First-principles data

| Compound | Space group | Functional | Cell volume per atom [Å^3/atom] | expt. |
|---|---|---|---|---|
| spinel magnesium thioaluminate | - | r2SCAN | 18.8 | MgAl2S4 (Pnma): volume 19.10 Å³/atom (diffraction) |
| Na2BaSi4 | Ima2, #46 | r2SCAN | 26.2 | volume 26.21 Å³/atom (296 K, diffraction) |
| Nb3Ga2 | P4/mbm | r²SCAN+rVV10 | 16.6 | volume 16.77 Å³/atom (diffraction) |
| In2Bi | P63/mmc | r2SCAN | 29.0 | - |
| Ge2As2Te5 | P-3m1, #164 | vdW-DF-cx | 26.7 | - |
| V6MnGa | P4/mmm, #123 | r2SCAN | 13.2 | - |
| YMgNi4 | F-43m, #216 | r2SCAN | 13.9 | - |
| Pt5Cu4 | I4/mmm, #139 | r2SCAN | 13.8 | - |
| Er8Mn3Mo5O28 | C2, #5 | r²SCAN+U | 12.1 | - |
| Mn(IO3)2 (manganese(II) iodate) | P2_1, #4 | HSE06 | 16.1 | - |
| Ca12OsV7O32 | P1, #1 | r2SCAN | 12.7 | - |
| Cr2SiB2 | Cmmm, #65 | r2SCAN | 8.8 | - |
| SrRh3P2 | C2/m, #12 | r2SCAN | 16.1 | - |
| eta6-Cu5Sn4 | - | r²SCAN+rVV10 | 17.2 | - |
| Ga4SnSb2Se | I-4, #82 | HSE06 | 28.1 | - |
| Pb3WO6 | P2_1/c, #14 | HSE06+D3 | 16.7 | - |
| UC5O6N2H2 | C2/c, #15 | r²SCAN+rVV10 | 11.9 | volume 12.28 Å³/atom (298 K, diffraction) |
| Hg2Cd2ZnSe5 | I-4m2, #119 | r²SCAN+rVV10 | 27.3 | - |
| cadmium metagermanate ilmenite | - | r²SCAN+U | 11.3 | CdGeO3 (C2/c): volume 12.98 Å³/atom (diffraction) |
| BaSr4O5 | R-3m | r²SCAN+rVV10 | 17.7 | - |
| Mg2IrAl3 | P6_3/mmc, #194 | r2SCAN | 16.6 | - |
| Ta2Nb2C3 | C2/m | r2SCAN | 12.5 | - |
| Li3MnGa4 | I4/mmm, #139 | r2SCAN | 14.5 | - |
| ordered Bi2Se2.5S0.5 | C2/m, #12 | r²SCAN+rVV10 | 29.8 | - |